Calculated properties

Crystal & Space group & Case & Functional & Result & observed \\
\hline
MgZnSSe & P3m1 & - & PBE & lattice constant a 8.067 Å; lattice constant c 19.91 Å & - \\
Nb2TiC3 & P-3m1 & N substituting for C (next to 6 Nb), 8.33% N & PBE & lattice constant a 3.136 Å; lattice constant c 7.658 Å; mean distance from the doped site to its 6 nearest neighbours 2.250 Å; change in volume per atom -0.341 % & - \\
TaTi$_3$Si$_4$ & Pmmm, No. 47 & - & PBE & lattice constant a 3.602 Å; lattice constant b 4.400 Å; lattice constant c 7.563 Å & - \\
D022 NbAl$_3$ & - & Zn$_\text{Al}$ (site 2 of 2), 1 in 27 & PBEsol & lattice constant a 3.816 Å; lattice constant c 8.590 Å; mean distance from the doped site to its 12 nearest neighbours 2.799 Å; change in volume per atom -0.157 % & - \\
TiSi2-type TiGe$_2$ & - & - & PBE & lattice constant a 5.069 Å; lattice constant b 8.660 Å; lattice constant c 8.828 Å; density 6.621 g/cm³; mean distance to the nearest neighbour 2.640 Å; shortest distance between two atoms 2.640 Å & a = 8.618, b = 5.037, c = 8.796 Å (powder XRD, on the paper's own axes), density 6.69 g/cm³ (TiSi2 type, X-ray) \\
ordered W$_{0.5}$Mo$_{0.5}$S$_2$ & P$\bar{6}$m2, No. 187 & vanadium incorporated on the Mo sublattice, 1 in 4 & r²SCAN+D3(BJ) & lattice constant a 3.176 Å; lattice constant c 12.18 Å; mean distance from the doped site to its 6 nearest neighbours 2.346 Å; change in volume per atom -1.094 % & - \\
C15 HfV$_2$ & Fd$\bar{3}$m, No. 227 & W$_\text{V}$, 1 in 16 & PBE & lattice constant a 7.340 Å; mean distance from the doped site to its 6 nearest neighbours 2.623 Å; change in volume per atom 0.827 % & - \\
ZrSnS$_4$ & P$\bar{3}$m1, No. 164 & As$_\text{S}$ (site 2 of 4), 1 in 24 & PBE+D3(BJ) & lattice constant a 3.647 Å; lattice constant c 23.15 Å; mean distance from the doped site to its 3 nearest neighbours 2.728 Å; change in volume per atom 0.420 % & - \\
ordered SnS$_{1.75}$Se$_{0.25}$ & R3m, No. 160 & As$_\text{S}$ (site 2 of 3), 1 in 14 & LDA & lattice constant a 7.314 Å; lattice constant c 17.79 Å; mean distance from the doped site to its 3 nearest neighbours 2.708 Å; change in volume per atom 0.093 % & - \\
zinc-blende BP & F-43m & - & r²SCAN & lattice constant a 4.532 Å & a = 4.538 Å (sphalerite, 298 K, low-temperature form) \\
PdTeSe & P3m1, No. 156 & S$_\text{Se}$, 1 in 9 & LDA & lattice constant a 3.869 Å; lattice constant c 4.822 Å; mean distance from the doped site to its 3 nearest neighbours 2.462 Å; change in volume per atom -0.672 % & - \\
BC8 Si & - & - & r²SCAN & lattice constant a 6.644 Å & a = 6.636 Å (Si-III (BC8), metastable, recovered to ambient pressure) \\
PbSi$_3$ & R3m, No. 160 & As$_\text{Si}$ (next to 3 Pb and 1 Si), 8.33% As & PBEsol & lattice constant a 4.077 Å; lattice constant c 20.40 Å; mean distance from the doped site to its 4 nearest neighbours 2.626 Å; change in volume per atom 0.957 % & - \\
Pt$_2$PbO$_4$ & P$\bar{1}$, No. 2 & Ag$_\text{Pt}$ (site 3 of 4), 1 in 8 & PBEsol & lattice constant a 5.588 Å; lattice constant b 6.120 Å; lattice constant c 6.634 Å; mean distance from the doped site to its 4 nearest neighbours 2.082 Å; change in volume per atom 0.616 % & - \\
TiGeO4 & Cmmm & N substituting for O (next to 2 Ge and 1 Ti), 25% N & r²SCAN & lattice constant a 6.426 Å; lattice constant b 6.589 Å; lattice constant c 2.932 Å; mean distance from the doped site to its 3 nearest neighbours 1.985 Å; change in volume per atom 4.224 % & - \\
ZrNbN$_2$ & P$\bar{3}$m1, No. 164 & - & PBE & lattice constant a 3.081 Å; lattice constant c 11.08 Å & - \\
SnGeSiN4 & P21/m & - & LDA & lattice constant a 8.089 Å; lattice constant b 3.101 Å; lattice constant c 8.202 Å; density 5.108 g/cm³; mean distance to the nearest neighbour 1.798 Å; β of the conventional cell 119.5 ° & - \\
ordered Cd$_{0.5}$Hg$_{0.5}$Te & P$\bar{4}$m2, No. 115 & Au$_\text{Hg}$, 1 in 8 & PBE & lattice constant a 4.677 Å; lattice constant c 6.612 Å; mean distance from the doped site to its 4 nearest neighbours 2.750 Å; change in volume per atom -1.246 % & - \\
ordered Hf$_{0.25}$Zr$_{0.25}$Ti$_{0.5}$Se$_2$ & Pm, No. 6 & - & PBE & lattice constant a 6.843 Å; lattice constant b 3.866 Å; lattice constant c 10.64 Å & - \\
NbMnC & Pnc2, No. 30 & N$_\text{C}$ (next to 2 Mn and 4 Nb), 1 in 8 & PBEsol & lattice constant a 5.088 Å; lattice constant b 4.622 Å; lattice constant c 5.910 Å; mean distance from the doped site to its 6 nearest neighbours 2.076 Å; change in volume per atom -0.212 % & - \\
WMoS2Se2 & P3m1 & Fe substituting for W, 1 in 4 & PBE+D3(BJ) & lattice constant a 3.215 Å; lattice constant c 12.34 Å; mean distance from the doped site to its 6 nearest neighbours 2.396 Å; change in volume per atom -0.430 % & - \\
MgAuGa & P31m, No. 157 & - & PBEsol & lattice constant a 7.374 Å; lattice constant c 3.359 Å & - \\
Sc$_4$In$_3$N$_7$ & C2/m, No. 12 & - & PBE & lattice constant a 10.30 Å; lattice constant b 4.598 Å; lattice constant c 7.271 Å & - \\
MoSiC$_2$ & P6$_3$mc, No. 186 & Nb$_\text{Mo}$, 12.5% Nb & LDA & lattice constant a 3.083 Å; lattice constant c 11.01 Å; mean distance from the doped site to its 4 nearest neighbours 2.079 Å; change in volume per atom 0.708 % & - \\
ordered Cd$_{0.2}$Zn$_{0.8}$S & R3m, No. 160 & - & PBEsol & lattice constant a 3.842 Å; lattice constant c 47.48 Å; density 4.386 g/cm³; mean distance to the nearest neighbour 2.333 Å; shortest distance between two atoms 2.308 Å & - \\
NiAl$_3$ & Cmmm, No. 65 & - & PBEsol & lattice constant a 5.200 Å; lattice constant b 7.480 Å; lattice constant c 2.858 Å & - \\
zincblende CdTe & F$\bar{4}$3m, No. 216 & - & PBEsol & lattice constant a 6.489 Å; density 5.835 g/cm³; mean distance to the nearest neighbour 2.810 Å; mean distance from Cd to its 4 nearest neighbours 2.810 Å & a = 6.481 Å (zincblende, 298 K), density 5.86 g/cm³ (300 K) \\
TiSnO$_4$ & - & thin film exposing the (010) face, about 10 Å thick ({110} on the underlying tetragonal axes) & PBE & lattice constant a 3.095 Å; lattice constant b 6.703 Å; mean distance to the nearest neighbour 1.982 Å; height between the outermost atoms 9.070 Å & - \\
ordered W$_{0.5}$Mo$_{0.5}$Ge$_{0.5}$Si$_{1.5}$ & P4mm, No. 99 & - & r²SCAN & lattice constant a 3.237 Å; lattice constant c 7.911 Å & - \\
Mn$_2$Pd$_3$Ni$_3$ & P$\bar{4}$m2, No. 115 & Cu$_\text{Mn}$ (next to 4 Ni and 8 Pd), 1 in 8 & PBE & lattice constant a 3.743 Å; lattice constant c 7.576 Å; mean distance from the doped site to its 12 nearest neighbours 2.690 Å; change in volume per atom -0.334 % & - \\
HfOS & P2$_1$3, No. 198 & Cl$_\text{O}$, 1 in 8 & PBEsol & lattice constant a 5.735 Å; mean distance from the doped site to its 3 nearest neighbours 2.432 Å; change in volume per atom 4.706 % & - \\
IrCu$_2$Al$_3$ & C2/m, No. 12 & - & PBEsol & lattice constant a 4.197 Å; lattice constant b 12.52 Å; lattice constant c 2.983 Å & - \\